DFT results

* Al2Pd2Ba(001) slab in I4/mmm, #139: r2SCAN work function 1.63 eV
* B1 AlN: r2SCAN+rVV10 volume 8.2 Å³ per atom [observed: AlN (P63mc): volume 10.43 Å³/atom (diffraction)]
* Ni2Fe in P4/mmm, #123: PBEsol mean spin polarisation of a current that phonons alone scatter 92 %, largest spin polarisation along any direction of a current that phonons alone scatter 94 %, size of the mean spin polarisation of a current that phonons alone scatter 92 %, phonon-limited resistivity at 300 K along the best direction 2.43 μΩ cm
* IrAlZnO4 in Imma, #74: r2SCAN volume 10.4 Å³ per atom
* NaSi2P3 in Cmc2_1, #36, temperature: 300: r2SCAN lattice thermal conductivity in its best direction at 300 K by the Boltzmann equation in r2SCAN 5.46 W/(m K), mean lattice thermal conductivity with one isotope of each element at 300 K by the Boltzmann equation in r2SCAN 4.80 W/(m K), share of the heat-carrying phonons' scattering that is by four-phonon collisions at 300 K by the Boltzmann equation in r2SCAN 13.9 %, free path beyond which half of the heat is carried at 300 K by the Boltzmann equation in r2SCAN 71.8 nm, lattice thermal conductivity along a at 300 K by the Boltzmann equation in r2SCAN 4.12 W/(m K), lattice thermal conductivity along b at 300 K by the Boltzmann equation in r2SCAN 5.46 W/(m K)
* Zr5Ge3 in P6_3/mcm, #193: anisotropic Eliashberg theory in r2SCAN superconducting temperature by anisotropic Eliashberg theory in r2SCAN 0.0 K
* Ni2PO4F in P2_1/c, #14: r2SCAN shear modulus 46 GPa, Young's modulus 117 GPa
* NbZrN2 in P6_3/mmc, #194: r2SCAN density 7.78 g/cm³, energy above competing phases 117 meV/atom, cohesive energy 6.94 eV/atom, states at Fermi level 0.52 per eV per atom
* ReTa4Si3 in I4/mcm, #140: r2SCAN highest zone-centre line's slope with pressure 3.13 cm⁻¹ per GPa, highest zone-centre line's Grüneisen parameter 1.59, highest Raman-active line's slope with pressure 3.13 cm⁻¹ per GPa, least Grüneisen parameter of a zone-centre line above 50 cm⁻¹ 1.40, bulk modulus under hydrostatic pressure 244 GPa, highest vibration at Γ, without the longitudinal shift 479 cm⁻¹
* Sc4NiN3 in P4mm, #99: LDA shear modulus 116 GPa, Young's modulus 287 GPa
* AlBe4Co in P-6m2, #187: r2SCAN volume 8.9 Å³ per atom
* NiFe2TaTi2As3 in I-4m2, #119: r2SCAN with the gap of HSE06, with independent particles film's extinction coefficient k at 365 nm 2.92, film's refractive index n at 365 nm 4.09